| Crystal | Symmetry | System | Method | Remark | Formation enthalpy [eV atom⁻¹] | experiment |
|---|---|---|---|---|---|---|
| Ga2GeSiO7 | Cm | - | LDA | doubtful: it includes the strain energy of another functional's geometry | -2.31 | - |
| Ga4PAsSb2 | Pm | - | PBE+D3 | - | -0.25 | - |
| scandium aluminate | R3 | R3 configuration, 50% heteroatomic pairs | SevenNet-0 (machine-learned potential) | - | -3.25 | - |
| Al4PAs3 | P3m1 | - | TPSS | doubtful: it includes the strain energy of another functional's geometry | -0.52 | - |
| Ag3Cu3Al2 | Pm | - | r²SCAN | doubtful: it includes the strain energy of another functional's geometry | -0.05 | - |
| Hg6SSe5 | Cm | - | PBE | - | -0.19 | - |
| KYCoO3 | Imm2 | - | PBEsol | - | -1.98 | - |
| TiW2S3Se3 | P3m1 | - | SevenNet-0 (machine-learned potential) | doubtful: it includes the strain energy of another functional's geometry | -0.86 | - |
| W2Ti2Si3Ge | Pmm2 | - | SCAN | doubtful: it includes the strain energy of another functional's geometry | -0.23 | - |
| SrFePt | Imma | - | PET-OMat-S (machine-learned potential) | - | -0.27 | - |
| Sn3GeSi2N8 | Pm | - | LDA | doubtful: it includes the strain energy of another functional's geometry | -0.43 | - |
| Li2MnF6 | P42/mnm | - | PBE | doubtful: it includes the strain energy of another functional's geometry | -2.64 | - |
| ZrTe2 | Cmce | - | PBE+D3(BJ) | - | -0.86 | ZrTe2 (P-3m1): formation enthalpy -294.1 kJ/mol, or -1.016 eV/atom (powder, 298.15 K, fluorine combustion calorimetry) |
| TiTa2NbCo8 | R3m | - | r2SCAN+rVV10 | doubtful: it includes the strain energy of another functional's geometry | -0.11 | - |
| Cu3Co | Fm-3m | - | r²SCAN | not the ground state | 0.15 | - |
| MnNiF4 | P-4m2 | - | PBE+U | - | -2.29 | - |